Calculated properties

formula; space group; system; theory; result; measured
CsCl-type NiAl; -; [111] axis strained uniaxially by -1%; LDA; lowest optical phonon at the zone centre (negative if imaginary) 317.2 cm⁻¹; -
ScF₃; Pm3̄m; -; PBE; lowest optical phonon at the zone centre (negative if imaginary) 129.6 cm⁻¹; -
SnWO₅; I4mm; -; CHGNet 0.3.0 (machine-learned potential); lowest optical phonon at the zone centre (negative if imaginary) -90.40 cm⁻¹; -
C; R-3m; +1.6% biaxial strain in the (0001) plane; rev-vdW-DF2; lowest optical phonon at the zone centre (negative if imaginary) 15.31 cm⁻¹; -
Ga2BAs3; P3m1; -1% biaxial strain in the (0001) plane; PBE; lowest optical phonon at the zone centre (negative if imaginary) 55.22 cm⁻¹; -
ordered In₀.₅Ga₀.₂₅Al₀.₂₅N; I4̄; (001) in-plane biaxial strain of +3%, no out-of-plane cell relaxation; PBEsol; lowest optical phonon at the zone centre (negative if imaginary) 142.3 cm⁻¹; -
NiS₃; Pmmm; -; PBE; lowest optical phonon at the zone centre (negative if imaginary) 140.1 cm⁻¹; -
GaAl₂N₃; Immm; [100] axis strained uniaxially by +1.6%; PBEsol; "lowest optical phonon at the zone centre (negative if imaginary) 179.1 cm⁻¹; mean electronic relative permittivity 5.998; long-wavelength refractive index (mean over directions) 2.449"; GaAl2N3 (alloy, P63mc): refractive index = 2.174 (film, in the basal plane, prism coupling at 632.8 nm)
InGaAlSb₃; P3m1; -; PBE; lowest optical phonon at the zone centre (negative if imaginary) 33.06 cm⁻¹; -
RhRuZn₂; Fm3̄m; -; PBE; lowest optical phonon at the zone centre (negative if imaginary) 134.6 cm⁻¹; -
KLuTi₂O₆; Amm2; -; PBE; lowest optical phonon at the zone centre (negative if imaginary) -75.87 cm⁻¹; -
LiBaP; P6̄m2; -; PBEsol; lowest optical phonon at the zone centre (negative if imaginary) 107.3 cm⁻¹; -
FeSi-type RuSi; -; -; LDA; lowest optical phonon at the zone centre (negative if imaginary) 163.1 cm⁻¹; -
CdCu₂O₃; P3m1; -; PET-OMat-S (machine-learned potential); lowest optical phonon at the zone centre (negative if imaginary) 38.59 cm⁻¹; -
Al3GaO6; Cm; -1.5% biaxial strain in the (010) plane; PBEsol; lowest optical phonon at the zone centre (negative if imaginary) 155.8 cm⁻¹; -
LiPbN; P42/mmc; -; PBEsol; lowest optical phonon at the zone centre (negative if imaginary) -86.58 cm⁻¹; -
SmMn₂Si₂; I4/mmm; under biaxial strain of -1% in the (001) plane; PBEsol; lowest optical phonon at the zone centre (negative if imaginary) 155.9 cm⁻¹; -
MoS₂; -; two-dimensional (2D) nanosheet, strained +1.5% along both in-plane axes; REBO (force field); lowest optical phonon at the zone centre (negative if imaginary) 281.5 cm⁻¹; -
BAl₃P₂As₂; P3m1; -; PET-OMAD-S (machine-learned potential); lowest optical phonon at the zone centre (negative if imaginary) 65.47 cm⁻¹; -
LiLaIn6; P4/mmm; +3% uniaxial strain along [110]; r²SCAN; lowest optical phonon at the zone centre (negative if imaginary) 41.49 cm⁻¹; -
Fe₂PtPd₃Ni₂; Amm2; -; EAM (force field); lowest optical phonon at the zone centre (negative if imaginary) 74.66 cm⁻¹; -
CsKTe; F4̄3m; -; PET-OMAD-S+D3(BJ) (machine-learned potential); lowest optical phonon at the zone centre (negative if imaginary) 84.18 cm⁻¹; -
K₂AuCl₃; P3̄m1; -; SevenNet-l3i5 (machine-learned potential); lowest optical phonon at the zone centre (negative if imaginary) -60.59 cm⁻¹; -
CuCd₂ZnO₄; P3m1; -; PET-OMat-S (machine-learned potential); lowest optical phonon at the zone centre (negative if imaginary) 33.86 cm⁻¹; -
ordered In₀.₅Ga₀.₅As₀.₅Sb₀.₅; Pmm2; -; PET-OMAD-S (machine-learned potential); lowest optical phonon at the zone centre (negative if imaginary) 49.70 cm⁻¹; -
ordered Hf₀.₂₅Zr₀.₇₅O₂; P2; -; SevenNet-0 (machine-learned potential); lowest optical phonon at the zone centre (negative if imaginary) 104.8 cm⁻¹; -
OsRuAl₄; C2/m; +3.6% shear, axes [010] and [100]; PET-MAD-S 1.6 (machine-learned potential); lowest optical phonon at the zone centre (negative if imaginary) 127.3 cm⁻¹; -
CaZn₆O₇; Imm2; -; MACE-MPA-0 (machine-learned potential); lowest optical phonon at the zone centre (negative if imaginary) 53.41 cm⁻¹; -
Y₂CO; R3̄m; -; PBEsol; lowest optical phonon at the zone centre (negative if imaginary) 129.6 cm⁻¹; -
In2AlPAs2; Imm2; -; PET-MAD-S 1.6 (machine-learned potential); lowest optical phonon at the zone centre (negative if imaginary) 55.85 cm⁻¹; -
Pd₂Si; Fm3̄m; -; BLYP; lowest optical phonon at the zone centre (negative if imaginary) 154.6 cm⁻¹; -
SrBPF₁₀; P6̄2m; -; PET-MAD-S 1.6 (machine-learned potential); lowest optical phonon at the zone centre (negative if imaginary) -49.23 cm⁻¹; -